{"formula": "orthorhombic GaRh4Y2B3C2", "sg": "Amm2", "xc": "r²SCAN", "volume [Å³/atom]": 13}
{"formula": "monoclinic Be2F3I", "sg": "Cm", "xc": "rVV10", "mean electron effective mass [m_e]": 0.46}
{"formula": "tetragonal CuRuSrSi2", "sg": "I-4m2", "xc": "r²SCAN", "volume [Å³/atom]": 18}
{"formula": "trigonal Al2InN3", "sg": "P-3m1", "xc": "PET-OMat-S (machine-learned potential)", "mean lattice thermal conductivity at 300 K [W/(m K)]": 10.09, "lattice thermal conductivity across the c axis at 300 K [W/(m K)]": 10.85, "lattice thermal conductivity along the c axis at 300 K [W/(m K)]": 8.566, "mean lattice thermal conductivity at 300 K with a single isotope of each element [W/(m K)]": 10.10}
{"formula": "triclinic SnZn4Ge3N8", "sg": "P1", "xc": "GGA-PBEsol", "formation energy [eV/atom]": -0.2}
{"formula": "trigonal Ga2InN3", "sg": "P3m1", "xc": "GGA-PBEsol", "volume [Å³/atom]": 13}
{"formula": "monoclinic Al2Au2Se3S", "sg": "Pm", "xc": "rVV10", "lowest optical phonon at the zone centre (negative if imaginary) [cm⁻¹]": 41.14}
{"formula": "hexagonal LaCO3F", "sg": "P-62m", "case": "[0001]–[11-20] shear strain: +2.4%", "xc": "HSE", "theoretical smallest direct gap [eV]": 7.032}
{"formula": "orthorhombic PbCu2SeTe2", "sg": "Cmc21", "xc": "BEEF-vdW", "remark": "doubtful: it includes the strain energy of another functional's geometry", "formation energy [eV/atom]": -0.1}
{"formula": "hexagonal ordered Si0.5Ge0.5", "sg": "P63mc", "case": "+0.5% equibiaxial strain in (10-10)", "xc": "HSE", "lattice constant c [Å]": 12.93, "density [g/cm³]": 3.884, "mean distance to the nearest neighbour [Å]": 2.403, "shortest distance from Ge to its first shell of neighbours [Å]": 2.403, "longest distance from Ge to its first shell of neighbours [Å]": 2.429, "strain normal to the (10-10) plane [%]": -0.215}
{"formula": "tetragonal PtMgSrGe2", "sg": "I-4m2", "case": "(001) biaxial strain, ε∥ = +2.25%, ε⊥ = 0", "xc": "r2SCAN+D3(BJ)-ATM", "density of states within about 0.2 eV of the Fermi level [states/eV per atom]": 0.339, "energy relative to the unstrained cell [meV/atom]": 10.93, "mean in-plane stress, positive in tension [GPa]": 3.575}
{"formula": "2H-tungsten diselenide", "case": "[11-20]–[1-100] shear strain: +1.2%", "xc": "HSE06+D3", "theoretical band gap [eV]": 1.5, "experiment": "unstrained WSe2 (2H, P63/mmc): band gap 1.2 eV (bulk, indirect)"}
{"formula": "rutile SnO2", "sg": "P42/mnm", "case": "+1.5% biaxial strain in the (100) plane", "xc": "HISS", "volume [Å³/atom]": 12, "experiment": "unstrained SnO2 (P42/mnm): volume 11.92 Å³/atom (diffraction)"}
{"formula": "Fe3InAl2", "sg": "P4/mmm", "xc": "HSE", "remark": "doubtful: the cell isn't fully relaxed", "volume [Å³/atom]": 15}
{"formula": "orthorhombic CClN", "sg": "Pmmn", "case": "P = 1.5 GPa", "xc": "HSE06+D3", "theoretical smallest direct gap [eV]": 7.442}
{"formula": "rhombohedral AgCaSeCl", "sg": "R-3m", "case": "+1.5% equibiaxial strain in (0001)", "xc": "MACE-MPA-0+D3(BJ) (machine-learned potential)", "remark": "without LO-TO splitting", "highest zone-center phonon frequency [cm-1]": 248}